Calculated properties

| formula | space group | system | functional | remark | result | measured |
|---|---|---|---|---|---|---|
| Si$_{5}$C$_{3}$Ge$_{2}$ | I$\bar{4}$m2 | +0.8% isotropic strain within the (001) plane | PBEsol | - | strain normal to the (001) plane -0.738 % | - |
| PbSnBr$_{2}$I$_{2}$ | Pm | +1.6% isotropic strain within the (001) plane | rev-vdW-DF2 | - | calculated smallest direct gap 1.751 eV | - |
| TeMoN$_{2}$Br$_{2}$ | P$\bar{6}$m2 | - | LAK | doubtful: it includes the strain energy of another functional's geometry | formation energy 0.3 eV per atom | - |
| Ti2N2O | Cmc21 | - | r2SCAN | - | volume 16 Å³ per atom | - |
| InGaPAs | P3m1 | - | PET-OMat-S (machine-learned potential) | without LO-TO splitting | highest zone-center phonon frequency 321 cm⁻¹ | - |
| InAlPSb | R3m | -2% biaxial strain in the (0001) plane | r2SCAN+D3(BJ) | - | volume 26 Å³ per atom | - |
| AgCuHg | Imma | - | PW91 | - | formation energy 0.0 eV per atom | - |
| SrGaAl2As | P3m1 | - | BLYP | - | volume 26 Å³ per atom | - |
| Ru3SiGe4 | P3m1 | - | PET-MAD-S 1.6 (machine-learned potential) | - | formation energy 0.1 eV per atom | - |
| Sc4AlN5 | I4/mmm | - | SevenNet-0 (machine-learned potential) | - | lowest optical phonon at the zone centre (negative if imaginary) -151.2 cm⁻¹ | - |
| α-SnS | Pnma | -0.5% uniaxial strain along [001] | revPBE | doubtful | mean electron effective mass 0.18 electron masses | unstrained SnS (Pnma): electron mass = 0.45 m_e (density-of-states, approximate) |
| rock-salt GaN | Fm-3m | - | SevenNet-0+D3(BJ) (machine-learned potential) | without LO-TO splitting | highest zone-center phonon frequency 170 cm⁻¹ | GaN (F-43m): highest zone-centre phonon = 552 cm⁻¹ |